Calculated properties

[HSE06] BiVO4 in C2/m: average nearest-neighbor distance at the 6-coordinate Bi site = 2.394 Å
[DD-PBE0] AsS2 in C2/m: theoretical minimum vertical band gap = 2.010 eV
[PBEsol] Y2Ge2O7 in C2/m (remark: without LO-TO splitting): top zone-centre optical mode = 933 1/cm
[HSE06] NbTaC in Cm: theoretical energy band gap = 0.0 eV
[PBEsol] YTlSe2 in P63/mmc: ΘD (elastic) = 207.5 K
[PET-OMat-S (machine-learned potential)] Ru2CaGeAs in I4mm, +1% equibiaxial strain in (100): lowest ω_opt(Γ) (< 0 if imaginary) = 128.2 1/cm
[TM] ScPt2Sn in P63/mmc: V/N = 18 Å^3/atom; vs observed: ScPt2Sn (Fm-3m): volume 17.28 Å³/atom (diffraction)
[MACE-MPA-0 (machine-learned potential)] Ru3Zr5 in P4/mmm (remark: without LO-TO splitting): top zone-centre optical mode = 221 1/cm
[HSE06+BSE] calcium hexafluorotitanate (CaTiF6) in Fm-3m: lowest direct exciton binding energy = 3.804 eV, EX (lowest bright state) = 4.571 eV, refractive index at λ = 589 nm from the Bethe–Salpeter equation = 1.558
[rSCAN] ordered Na2CdSTe0.5Se0.5 in Cm (remark: doubtful: it includes the strain energy of another functional's geometry): formation energy per atom = -1.0 eV per atom
[r2SCAN] CuMgNaSe2 in P2/c: mean electronic dielectric constant ε∞ = 4.834, long-wavelength refractive index n∞ averaged over polarisation directions = 2.199
[TPSS] Ga4AlP2Bi3 in Cm: theoretical energy band gap = 0.0 eV
[vdW-DF-cx] IrCoTi2La in Cmcm (remark: doubtful: it includes the strain energy of another functional's geometry): formation energy per atom = -0.5 eV per atom
[r²SCAN+D3(BJ)] SnPdS4 in C2/m: formation energy per atom = -0.5 eV per atom
[EAM (force field)] W3Ta4 in I4/mmm: C44 = 113.8 GPa, Hill-averaged Poisson ratio = 0.318, aggregate compressional wave velocity VP = 4.500 km s⁻¹, vt (polycrystal) = 2.327 km s⁻¹, ΘD (elastic) = 301.9 K
[r2SCAN] tetragonal diplatinum silicide, uniaxially strained by +2% along [001] (remark: without LO-TO splitting): top zone-centre optical mode = 327 1/cm